| crystal | space group | system | theory | remark | γ_surf [J/m^2] | observed |
|---|---|---|---|---|---|---|
| (110)-oriented RuIr surface | P4/mmm | slab thickness = 3.8 Å | SevenNet-l3i5 (machine-learned potential) | - | 1.94 | - |
| bcc Fe | Im-3m | (001) surface, 14.2 Å film | MEAM (force field) | - | 2.51 | Fe (Im-3m): mean surface energy 2.475 J/m² (extrapolated to 0 K, from the liquid's surface tension) |
| (112̄0)-oriented HfGa surface | P6̄m2 | slab thickness = 10.9 Å | PBEsol | doubtful: it includes the strain energy of another functional's geometry | 1.47 | - |
| (112̄0)-oriented Ga₃SbAs₂ surface | P3m1 | slab thickness = 6.3 Å | PBE | - | 0.50 | - |
| argutite (germanium dioxide) | - | (100) slab, slab thickness = 13.3 Å | PBEsol | - | 1.11 | - |
| stishovite (silica) | - | (100) slab, slab thickness = 4.2 Å | BKS (force field) | - | 2.90 | SiO2 (amorphous): mean surface energy 0.26 J/m² (296 K, total surface energy, anhydrous, heat of solution) |
| (110)-oriented potassium chloride surface | - | slab thickness = 6.8 Å | r2SCAN | - | 0.31 | KCl (Fm-3m): surface energy 0.11 J/m² (298 K) |
| (112̄0)-oriented Cd₂ZnSTe₂ surface | P3m1 | slab thickness = 4.3 Å | PET-MAD-S 1.6 (machine-learned potential) | - | 0.26 | - |
| (111)-oriented L12 Au₃Cu surface | - | slab thickness = 6.9 Å | PBE | doubtful: it includes the strain energy of another functional's geometry | 0.79 | - |
| (001)-oriented HfSnO₄ surface | P2/c | slab thickness = 7.9 Å | MACE-MPA-0 (machine-learned potential) | - | 1.20 | - |
| (0001)-oriented alpha-bismuth surface | - | slab thickness = 11.6 Å | LDA | doubtful: it includes the strain energy of another functional's geometry | 0.32 | Bi (phase not stated): mean surface energy 0.55 J/m² (523 K, approximate value) |
| CaN2 | I4/mmm | (100) surface, 10.6 Å film | r²SCAN+D4 | doubtful: it includes the strain energy of another functional's geometry | 0.81 | - |
| (111)-oriented silver surface | - | slab thickness = 14.4 Å | PBE | doubtful | 0.71 | Ag (Fm-3m): mean surface energy 1.12 J/m² (solid at melting point) |
| (100)-oriented MnP-type iridium monosilicide surface | - | slab thickness = 13.9 Å | PBE | - | 2.49 | - |
| (100)-oriented Zn₂SeS surface | Pmn2₁ | slab thickness = 3.9 Å | PET-OMat-S+D3(BJ) (machine-learned potential) | - | 0.48 | - |
| Ga3Al2P5 | R3m | (11-20) surface, 3.9 Å film | PBEsol | doubtful: it includes the strain energy of another functional's geometry | 0.73 | - |